r2SCAN+D3(BJ) gives Se2Si (I-42d, #122) an average volume per atom of 25.5 Å³/atom. Experimentally, Se2Si (Ibam) has a volume of 28.25 Å³/atom (diffraction). DFT (r2SCAN) gives AgSn2 (I4/mcm, #140) an average volume per atom of 23.7 Å³/atom. hybrid DFT (HSE06) gives ScZn2 (P6/mmm, #191) an average volume per atom of 17.6 Å³/atom. SevenNet-l3i5 (machine-learned potential) predicts that AlCu2 (P-3m1, #164) has an average volume per atom of 12.6 Å³/atom. DFT (PBEsol) gives In3AsSb2 (P3m1) an average volume per atom of 32.5 Å³/atom. AM05 gives GaN (+1% equibiaxial strain in (11-20)) an average volume per atom of 11.5 Å³/atom. As measured, unstrained GaN (P63mc) has a volume of 11.52 Å³/atom (diffraction). DFT (r2SCAN) gives Ca2Co3FeP2Si2 (C2, #5) (+2.4% equibiaxial strain in (001)) an average volume per atom of 14.8 Å³/atom. PET-OMAD-S (machine-learned potential) gives Ba2O6PtTi (Fm-3m, #225) an average volume per atom of 12.7 Å³/atom. DFT (PBEsol) predicts that BeZn3Te4 (P-4m2) (-2.4% biaxial strain in the (100) plane) has an average volume per atom of 25.6 Å³/atom. DFT (r2SCAN) predicts that ordered Sn0.3Ge0.3Si0.4 (R3m, #160) has an average volume per atom of 25.1 Å³/atom. DFT (r2SCAN) predicts that Au2NaPSe4 (I222, #23) (at 1.5 gigapascals) has an average volume per atom of 24.6 Å³/atom. DFT (PBEsol) predicts that C4NbSiTi2 (P3m1, #156) has an average volume per atom of 12.5 Å³/atom. DFT (PBEsol) gives ordered Mg0.5Hg0.5S (Cm, #8) an average volume per atom of 21.7 Å³/atom. PET-OMat-S (machine-learned potential) predicts that C3Sc8Si3 (C2, #5) has an average volume per atom of 17.4 Å³/atom. DFT (r2SCAN) gives BaF6W (R-3m, #166) (remark: doubtful: a missing or small moment may come from starting with too little spin, or none) an average volume per atom of 14.9 Å³/atom. hybrid DFT (HSE06) gives BaPd2Sb (R-3m) an average volume per atom of 25.9 Å³/atom. PET-MAD-S 1.6+D3(BJ) (machine-learned potential) gives CdCl2F2Rb2 (I4/mmm, #139) an average volume per atom of 23.2 Å³/atom. DFT (r2SCAN) predicts that Sn2GeSi (Pmm2) (-2.25% uniaxial strain along [010]) has an average volume per atom of 27.5 Å³/atom. LAK predicts that alpha-F2HK has an average volume per atom of 12.8 Å³/atom. In experiments on it, the volume is 13.68 Å³/atom (diffraction). DFT (r2SCAN) gives NbO8Si2Y (I-4, #82) an average volume per atom of 10.0 Å³/atom. PET-OMat-S (machine-learned potential) predicts that ferruccite (BF4Na) (Cmcm, #63) has an average volume per atom of 12.6 Å³/atom. Experimentally, it has a volume of 12.11 Å³/atom (diffraction). PET-OMat-S (machine-learned potential) predicts that AsBeLi (P4/nmm, #129) has an average volume per atom of 14.5 Å³/atom. Experimentally, it has a volume of 14.57 Å³/atom (diffraction). r2SCAN-L predicts that AlGaLa2O6 (R-3, #148) has an average volume per atom of 11.4 Å³/atom. DFT (LDA) gives WNbSi4 (P4/nmm) an average volume per atom of 13.8 Å³/atom.